Hf₂ZrRh (No. 123), uniaxial strain ∥ [110]: +0.8%
functional: HSE06
calculated band gap: 0.00 eV

CsRbPb2Cl6 (Pmn21), on the lattice of CsRbPb2Br6
functional: PBEsol
calculated band gap: 3.14 eV

SnSi₂ (No. 74), pressure: 2 GPa
functional: optB86b-vdW
calculated band gap: 0.00 eV

ordered Ga₀.₆Al₀.₄N (No. 160)
functional: HSE06
calculated band gap: 3.77 eV
expt.: Ga0.6Al0.4N (alloy, wurtzite, P63mc): band gap 4.22 eV (film, 295 K, optical transmission)

TiNiP (No. 187)
functional: HSE06
calculated band gap: 0.00 eV

ordered Cd₀.₂₅Zn₀.₇₅Se₀.₅Te₀.₅ (No. 6), -3.6% (010) biaxial strain
functional: PBEsol
calculated band gap: 0.52 eV

ordered PbGe₀.₂₅Sn₀.₇₅ (No. 215)
functional: r²SCAN+rVV10
calculated band gap: 0.00 eV

NbW₂B₆ (No. 166)
functional: PBEsol+DMFT
calculated band gap: 0.00 eV

TaW₃ (No. 63)
functional: optB88-vdW
calculated band gap: 0.00 eV

HfTiIr2Ag2Ga2 (P-4m2)
functional: LDA
calculated band gap: 0.00 eV

NbCoSi (No. 216)
functional: M06-SX
calculated band gap: 1.80 eV

WMo2Se2Te4 (P3m1), +2% biaxial strain in the (0001) plane
functional: HISS
calculated band gap: 0.60 eV

Pt₂NiGa (No. 123), +4.5% [001]/[100] shear strain
functional: HSE06
calculated band gap: 0.00 eV

CoNi4Al5 (P4/mmm)
functional: HSE06
calculated band gap: 0.00 eV

Mg₅CdO₆ (No. 187)
functional: r2SCAN
calculated band gap: 2.24 eV

ordered Ga₀.₅Al₀.₅N (No. 8), uniaxial strain ∥ [100]: +0.75%
functional: HSE06
calculated band gap: 4.24 eV

BeHg₂Te₃ (No. 36)
functional: HSE06
calculated band gap: 1.19 eV

MgZnO2 (P4/nmm)
functional: rMS-RPBEl
calculated band gap: 2.02 eV
expt.: Mg0.5Zn0.5O (alloy): band gap 4.5 eV (film, metastable solid solution)

LuAl2Si2 (P-3m1), +0.8% biaxial strain in the (0001) plane
functional: mBEEF
calculated band gap: 0.00 eV

GaPbO₃ (No. 162), at the lattice parameters of AlPbO₃
functional: HSE06
calculated band gap: 1.32 eV

YScCu₂O₂Te₂ (No. 99)
functional: TASK
calculated band gap: 1.11 eV

ordered GeI₁.₂₅Br₀.₇₅ (No. 8)
functional: SCAN0
calculated band gap: 3.33 eV

BeO (No. 136), +1.2% (001) biaxial strain
functional: DD-PBE0
calculated band gap: 10.49 eV
expt.: unstrained BeO (P63mc): band gap 10.59 eV (ground-state structure, not zinc-blende)

KAlSeTe (I212121), +1.2% uniaxial strain along [010]
functional: DD-r²SCANH
calculated band gap: 4.11 eV

Cd3Zn2Se2Te3 (Imm2), -1% biaxial strain in the (010) plane
functional: HSE12+SOC
calculated band gap: 1.51 eV

Au₅Sn (No. 12)
functional: r2SCAN
calculated band gap: 0.00 eV
expt.: Au5Sn (R32): band gap 0 eV (a metal, no gap)

HfMo₂O₈ (No. 164), -3.6% (0001) biaxial strain
functional: DD-RSH-CAM
calculated band gap: 6.46 eV

Li₂SrS₂ (No. 164)
functional: DD-r²SCANH
calculated band gap: 5.04 eV

ordered RbLiTe₀.₂₅Se₀.₇₅ (No. 107)
functional: PBEsol
calculated band gap: 2.29 eV

LaS₂ (No. 12)
functional: HSE06
calculated band gap: 2.76 eV

Mg3BN3 (P63/mmc)
functional: PBEsol
calculated band gap: 1.30 eV

CsKAuSb (P21/m), at 2 GPa
functional: HSE06
calculated band gap: 1.29 eV